First-principles data

In experiments on AlNbRu2 (Fm-3m), the volume is 14.43 Å³/atom (diffraction). PET-OMat-S (machine-learned potential) predicts that AlNbRu2 (Fm-3m) has a volume of 14.9 Å³ per atom.
r²SCAN predicts that a sheet of NbSSe (+1.5% uniaxial strain in its plane, at right angles to a shortest lattice vector) (remark: doubtful) has a work function of 5.82 eV.
PBEsol predicts that TaVS5 (I4mm) has a volume of 30.9 Å³ per atom.
LDA gives zinc-blende GeC (F-43m) a mean electronic relative permittivity of 7.900, a long-wavelength refractive index (mean over directions) of 2.811 and a birefringence (extraordinary less ordinary index) of 0.000.
PBEsol predicts that a sheet of BiGaS3 has an ionization potential of 6.03 eV.
PBEsol predicts that GaAl6Sb7 (I-4m2) has a calculated band gap of 0.91 eV.
LDA predicts that InO6ScZn3 (R3m) has a mean electron effective mass of 0.24 electron masses.
PBEsol predicts that Bi2FeNiO6 (R3) (uniaxially strained by +0.75% along [0001]) has a lattice constant a of 5.446 Å, a lattice constant c of 13.27 Å, a density of 9.189 g/cm³, a mean distance to the nearest neighbour of 2.005 Å, a shortest distance from Ni to its first shell of neighbours of 1.981 Å and a longest distance from Ni to its first shell of neighbours of 2.058 Å.
Experimentally, HfSe2 (phase not stated) has a band gap of 1.13 eV (single crystal, 298 K, indirect, E perpendicular to c, optical transmission). PBE+D3(BJ) gives HfSe2 (hafnium diselenide) (Pca21) a calculated band gap of 0.76 eV.
MACE-MPA-0 (machine-learned potential) predicts that Heusler AlRu2Ti (Fm-3m) has a shear modulus (Hill average) of 104.5 GPa, a Young's modulus (Hill average) of 266.9 GPa, an elastic constant C11 of 392.7 GPa, an elastic constant C12 of 102.0 GPa, an elastic constant C44 of 83.64 GPa and a Poisson's ratio (Hill average) of 0.276.
RPBE gives NbAsO5 (niobium oxide arsenate) (P4/nmm) (remark: doubtful) a hole mass (harmonic mean over directions) of 2.122 m_e.
r²SCAN gives Se5TaV (I4mm) (under an applied pressure of 4 GPa) a volume of 33.6 Å³ per atom.
PBEsol predicts that Fe3Ga3N4Cl4 (Imm2) (+1.6% biaxial strain in the (001) plane) has a longest distance from N to its first shell of neighbours of 2.035 Å and a strain normal to the (001) plane of -1.854 %.
optB88-vdW predicts that GeSb2Te4 (I-4m2) (remark: doubtful: it includes the strain energy of another functional's geometry) has an energy relative to the R-3m structure of 3.98 meV/atom.
optB86b-vdW gives SnZnTe2 (Cm) a density of states within about 0.2 eV of the Fermi level of 0.237 states/eV per atom and a mean Fermi velocity of 7.736 10⁵ m/s.
LDA predicts that NbSi6W2 (C222) has a density of states within about 0.2 eV of the Fermi level of 0.248 states/eV per atom.
GW (G₀W₀@PBE) gives AlVO4 (I-4m2) a calculated band gap of 1.61 eV.
HSE06 predicts that an isolated sheet of Cl2IPSb2 has a calculated band gap of 1.54 eV.
PBE predicts that HfTi3O8 (Immm) has a calculated band gap of 1.99 eV.
r²SCAN predicts that O2Se2TaV (Cmmm) has a density of states within about 0.4 eV of the Fermi level of 0.422 states/eV per atom and a largest spin moment on one atom of 1.842 μB.
In the lab, RbNiCl3 (P63/mmc) shows a volume of 24.74 Å³/atom (diffraction). PET-OMat-S+D3(BJ) (machine-learned potential) gives RbNiCl3 (rubidium nickel chloride) (P63/mmc) a volume of 24.1 Å³ per atom.
PBE predicts that ordered HfS1.75Se0.25 (R3m) has a volume of 23.8 Å³ per atom.
HSE06 gives Al2As3Ga (P3m1) ((0001)-plane biaxial strain: +2.4%, cell clamped out of plane) a calculated band gap of 1.47 eV.
BLYP gives Mo2RuCoSi2 (Pmmm) (+2.4% biaxial strain in the (001) plane, other dimensions held) a calculated band gap of 0.00 eV.